Experiment gives LuPb3 (Pm-3m) a = 4.786 Å (powder, diffraction). With r2SCAN meta-GGA, we obtain for LuPb3 (#221) a lattice constant a of 4.827 Å. With HISS, we obtain for dangling bond on a germanium atom with two Ge and one O nearest neighbors, in the vicinity of the GeO2/Ge(001) interface (0.8 Å into the Ge from interface 1) (remark: one site in one model; the same calculation in HSE06 failed its lab check on Si and SiC) an effective correlation energy U (charge 0) of 0.45 eV.